DFT results

Formula  Space group  System  Theory  Remark  Volume [Å³/atom]  observed
VMn$_2$Sn  Ama2, #40  -  MACE-MPA-0 (machine-learned potential)  -  15.0  -
HgI2-type ZnCl$_2$  -  -  PBE+D3(BJ)  -  24.1  ZnCl2 (P21/c): volume = 25.33 Å³/atom (diffraction)
matlockite (PbFCl)  -  under an applied pressure of 2 GPa  PET-OMat-S (machine-learned potential)  -  20.3  PbFCl (P4/nmm) at ambient pressure: volume = 20.40 Å³/atom (diffraction)
ZrSi$_3$Ge$_4$  P3m1, #156  -  SCAN  -  23.1  -
SrSnPb2  P4/mmm  at 0.5 GPa  DFT-PBEsol  -  28.9  -
CuZr  R-3m  -  EAM (force field)  doubtful: it relaxed to a cell whose proportions differ from the given one's by over 8%  17.2  -
LiNiH$_2$  P4/mmm, #123  under an applied pressure of 10 GPa  PET-MAD-S 1.6 (machine-learned potential)  -  6.4  -
AuCu3-type YSn$_3$  Pm-3m, #221  -  DFT-PBE  -  26.3  -